According to r2SCAN, LiSrH$_{2}$Br [No. 99] has a highest Γ-point phonon frequency without LO–TO splitting of 996 cm-1, a position of the strongest IR band of 636 cm-1, a strongest IR peak intensity normalized to the sum of all IR intensities of 54 %, an I$_{IR}$ of the most intense line of 3036 km/mol per formula unit and a total IR intensity per unit volume of 57.45 km/mol per Å³.
According to r2SCAN, BaAl$_{3}$Ge [No. 107] has a density ρ of 4.19 g/cm3, a signed distance to the hull of all other phases (positive above) of 63 meV per atom, an E$_{coh}$ of 3.66 eV per atom and a N(E$_{F}$) of 0.48 per eV per atom.
According to r2SCAN+rVV10, NbS2Cl2 [C2/m] has an electron effective mass of 2.05 mₑ.
At the r2SCAN+rVV10 level, NH$_{4}$BF$_{4}$ [No. 216] shows an atomic volume of 12 Å³/atom. In the lab, NH4BF4 (Pnma) shows a volume of 9.38 Å³/atom (diffraction).
At the r2SCAN level, MgIn$_{2}$ [No. 139] shows a flat-surface solar absorptance of 12 %, a negative of the ratio of the real to the imaginary part of the permittivity at 633 nm of 2.47, a reflectivity R(λ = 633 nm) of 90 %, a luminous transmittance in daylight (10 nm film) of 14 %, a variation of reflectance R with polarisation at 633 nm of 5 points and a ratio of the two largest principal plasma energies (smaller/larger) of 1.
At the r2SCAN+rVV10 level, LiCaSi [P-6m2] shows a formation energy per atom of -0.4 eV per atom.
At the time-dependent LDA level, MoRe3Al2B4 [Amm2] shows an energy loss at the strongest EEL peak by time-dependent density functional theory of 24.9 eV.
At the r2SCAN level, TlNbS$_{2}$ [No. 194] shows an atomic volume of 21 Å³/atom.
At the DD-r2SCANH with spin-orbit coupling level, KLaSe$_{2}$ [No. 194] shows an E$_{g}$^dir − E$_{g}$ (DD-r2SCANH) of 0.33 eV.
At the r2SCAN level, PbYCuTe$_{2}$Se [No. 63] shows a magnetic moment per atom of 0.0 Bohr magnetons per atom.
At the r2SCAN, averaged at 300 K level, SbAsTe3 [P3m1] shows a direction-averaged hole mass of 0.25 mₑ.
At the G₀W₀@r2SCAN (with r2SCAN's spin-orbit coupling added) level, KAuS$_{5}$ [No. 72] shows a calculated E$_{g}$^dir (G0W0+SOC) of 3.08 eV and a calculated energy difference between the lowest direct and fundamental quasiparticle gaps (G₀W₀ including spin–orbit coupling) of 0.04 eV.
According to r2SCAN, NbNiB [No. 63] has a magnetic moment per atom of 0.0 Bohr magnetons per atom.
At the r2SCAN level, KBe2Sb2 [I4/mmm] shows a ρ(300 K) of 34 uOhm cm.
At the r2SCAN level, Li2LaSiN3 [C2/m] shows an atomic volume of 13 Å³/atom.
According to PBEsol, NaAu4Cd2 [I4/mmm] has an electrical resistivity of a square nanowire 8 nm wide at 300 K of 27.9 uOhm cm.